First-principles data

1. C15 TaV2, (211) face: r2SCAN work function 4.03 eV
2. Y3In5 (Cmcm): r2SCAN shear modulus G 28 GPa, Young modulus 73 GPa
3. Nd6C3F2 (C2/m): Boltzmann equation in r2SCAN relative coherence contribution to the lattice thermal conductivity at 300 K (BTE, r2SCAN) 8.13 %, mean relative spectral width of the phonon modes at 300 K from Boltzmann transport theory at the r²SCAN level 3.52 %
4. MoF6 (Pnma): r2SCAN+rVV10 V/N 13.4 Å3/atom [lab value: volume 14.84 Å³/atom (diffraction)]
5. orthorhombic Ba2SiO4 (Pnma), gap: HSE06, wavelength: 589, thickness: 500: r2SCAN with independent particles and HSE06's gap polarization anisotropy of the absorption onset 0.24 eV, optical absorption coefficient α at 589 nm 0.00 per μm, theoretical maximum solar cell efficiency for a film 500 nm thick 0.0 %, electronic contribution to the relative permittivity at the independent-particle level 3.22, ν_d 53.7
6. ZrNbTc (I4mm): r2SCAN V/N 17.9 Å3/atom
7. SmMnSbO (P4/nmm), (001) face: r2SCAN (remark: may be polar) E_surf 1.27 J m-2
8. NaAl5Ti2O12 (Pbam): r2SCAN shear modulus G 99 GPa, Young modulus 250 GPa
9. Zn2TiO4 (P4322), (110) face: r2SCAN+rVV10 valence band maximum below the vacuum level 6.16 eV
10. Nb2B (I4/mcm): r2SCAN Fermi velocity (RMS average) 4.43 10⁵ m/s, plasma frequency for light polarized along a 4.10 eV, ω_p (E ∥ b) 4.10 eV, plasma frequency along the c axis 5.27 eV
11. Y2Hf3N4 (P-3m1), (10-14) face: r2SCAN E_surf 1.70 J m-2
12. orthorhombic SrSnO3 (Pnma): r2SCAN κ_L along a at 300 K (BTE, r2SCAN) 4.95 W/(m·K), b-axis lattice thermal conductivity at 300 K from the Boltzmann transport equation with r2SCAN 4.97 W/(m·K), lattice thermal conductivity κ_L in the c direction at 300 K from the phonon BTE with the r2SCAN functional 4.71 W/(m·K), MFP below which phonons contribute 50% of κ_lat at 300 K (r²SCAN, BTE) 25.8 nm, direction-averaged phonon thermal conductivity of the isotopically pure crystal at 300 K from the Boltzmann transport equation with r2SCAN 4.91 W/(m·K), r2SCAN BTE 4ph share of heat-carrying phonon scattering at T = 300 K 11.4 % [lab value: thermal conductivity 4.5 W/(m K) (polycrystal, 295 K)]
13. CaVO2 (R-3m): Boltzmann equation in r2SCAN+U (remark: without scattering by spins) lattice thermal conductivity anisotropy κ_max/κ_min at 300 K (r2SCAN+U, BTE) 1.23, lowest directional κ_L at 300 K (r²SCAN+U) 27 W/(m·K), average lattice thermal conductivity at 300 K from the Boltzmann transport equation with r2SCAN+U 31.05 W/(m·K)
14. Cu2ZnMnTe4 (I-42m): r2SCAN maximum atomic magnetic moment μ_max 4.08 μ_B, magnetisation μ_0M 0.17 T, abs(P(E_F)) 29 %, ferromagnetic stabilization energy relative to the lowest competing magnetic order 28 meV per magnetic atom
15. AgMg2GaS4 (I-42m), temperature: 300, mass of: Mg, mass: 9.0: Boltzmann equation in r2SCAN, with Mg's mass set to 9 average lattice thermal conductivity at 300 K (BTE, r2SCAN) with the atomic mass of one element changed 3.36 W/(m·K), r2SCAN Boltzmann-transport lattice thermal conductivity κ_l along the best-conducting direction at 300 K after mass substitution on one element 3.57 W/(m·K), lattice thermal conductivity along the least conductive direction at 300 K (BTE, r2SCAN, one element's atomic mass modified) 2.93 W/(m·K), ratio of maximum to minimum directional lattice thermal conductivity at 300 K from the Boltzmann transport equation with r2SCAN and an altered atomic mass for one element 1.22, isotopically pure average lattice thermal conductivity at 300 K (r2SCAN, BTE, one element's mass changed) 3.42 W/(m·K), average frequency-normalised phonon broadening at 300 K from Boltzmann transport in r2SCAN with a modified mass for one element 1.82 %
16. Ra3Al3N5 (C2/c): r2SCAN bulk modulus 83 GPa